Simulation summary

Within LDA, In3Te4 (R-3m, No. 166) ((0001) biaxial strain, ε = +0.5%) is found to have a near-Fermi-level density of states (DOS, window half-width ≈ 0.2 eV) of 0.251 states/eV per atom, an E(ε) − E(0) of 0.396 meV per atom and a half-trace of the in-plane stress tensor (compression negative) of 0.363 GPa.

Within r2SCAN+SOC, W5Nb3 (Pmm2, No. 25) is found to have a heat of formation of 0.08 eV atom⁻¹.

Cu2Ru (P-3m1, No. 164) was studied in r²SCAN (remark: without LO-TO splitting), where its highest Γ-point phonon frequency equals 241 cm⁻¹.

SnZr2N (P63/mmc, No. 194) was studied in HSE12s, where its calculated energy gap equals 0.00 eV.

Within PET-OMat-S (machine-learned potential), Al5Hf (Cmmm, No. 65) (uniaxially strained by +2% along [001]) is found to have an E(ε) − E(0) of 2.458 meV per atom and a uniaxial stress (+ tensile, − compressive) of 2.382 GPa.

Mo2Pd5Ir (Amm2) (+1.12% shear strain between [100] and [001]) was studied in r²SCAN, where its near-Fermi-level density of states (DOS, window half-width ≈ 0.2 eV) equals 0.725 states/eV per atom, its E(ε) − E(0) equals 0.428 meV per atom and its shear stress equals 0.833 GPa.

ordered Ge0.3Si0.7 (R3m, No. 160) ((0001) biaxial strain, ε = -0.75%) was studied in HSE06, where its εzz (z normal to the (0001) plane) equals 0.299 %.

Within PBEsol, Al4PAs2Sb (R3m) is found to have a CBM effective mass of 0.33 m_e.

Pb3BaO4 (I4mm, No. 107) was studied in PBEsol+D3(BJ) (remark: doubtful: it includes the strain energy of another functional's geometry), where its heat of formation equals -1.46 eV atom⁻¹.

NbAg5 (P4/mmm) was studied in MACE-MPA-0 (machine-learned potential), where its polycrystalline shear modulus in the Voigt-Reuss-Hill approximation equals 23.03 GPa, its VRH Young's modulus equals 63.94 GPa, its elastic constant C11 equals 159.8 GPa, its elastic constant C12 equals 54.33 GPa, its elastic constant C13 equals 78.35 GPa and its elastic constant C33 equals 119.0 GPa.

Within HSE06, TiPt5 (Cmmm) is found to have a lowest optical phonon frequency at Γ (imaginary shown as negative) of 95.07 cm⁻¹.

Within LDA, Ga2Al2GeSb2Te (C2, No. 5) is found to have a heat of formation of -0.18 eV atom⁻¹.

Within PBEsol, Ru4Mo3Ti (P-6m2, No. 187) is found to have a lowest optical phonon frequency at Γ (imaginary shown as negative) of -85.62 cm⁻¹.

Within HSE06, B4N2PAs (P3m1, No. 156) (remark: without LO-TO splitting) is found to have a highest Γ-point phonon frequency of 1064 cm⁻¹.

Within rMS-RPBEl, kesterite ZnAg2SiSe4 is found to have a heat of formation of -0.31 eV atom⁻¹.

When unstrained AlN (P63mc) is measured, the volume is 10.43 Å³/atom (diffraction). wurtzite AlN (P63mc) (-0.75% biaxial strain in the (11-20) plane) was studied in PET-OMAD-S (machine-learned potential), where its mean atomic volume equals 10.4 Å³/atom.

Within PBEsol, indium bismuthide (InBi) (P4/nmm, No. 129) ((001) biaxial strain, ε = +0.8%) is found to have a Fermi-surface average of vF of 6.662 10⁵ m/s, an E(ε) − E(0) of 0.817 meV per atom and a half-trace of the in-plane stress tensor (compression negative) of 0.494 GPa.

Al3Ga2InP6 (P-4m2, No. 115) (external pressure of 1 GPa) was studied in r²SCAN, where its mean atomic volume equals 21.0 Å³/atom.

Within BEEF-vdW, SnCdSe2 (P4/mmm, No. 123) is found to have a lowest optical phonon frequency at Γ (imaginary shown as negative) of 19.53 cm⁻¹.

NbTi3N4 (I4/mmm, No. 139) was studied in GFN1-xTB (tight binding), where its bulk modulus equals 247 GPa.

Within r²SCAN, ordered Sr0.5Ca0.5RhSn (Imma, No. 74) is found to have a heat of formation of -0.70 eV atom⁻¹.

Measurements on Ca3NAs (Pnma) find a volume of 21.59 Å³/atom (diffraction). Ca3NAs (P63/mmc, No. 194) was studied in PET-MAD-S 1.6 (machine-learned potential), where its mean atomic volume equals 22.1 Å³/atom.

Within MACE-MPA-0 (machine-learned potential), VNbZr2N4 (P3m1, No. 156) is found to have a polycrystalline shear modulus in the Voigt-Reuss-Hill approximation of 139.7 GPa, a VRH Young's modulus of 353.8 GPa, an elastic constant C11 of 450.1 GPa, an elastic constant C12 of 134.1 GPa, an elastic constant C13 of 156.3 GPa and an elastic constant C33 of 484.0 GPa.

Within PBEsol, MoTiSi4 (F222, No. 22) is found to have a bulk resistivity at room temperature of 23.9 μΩ·cm.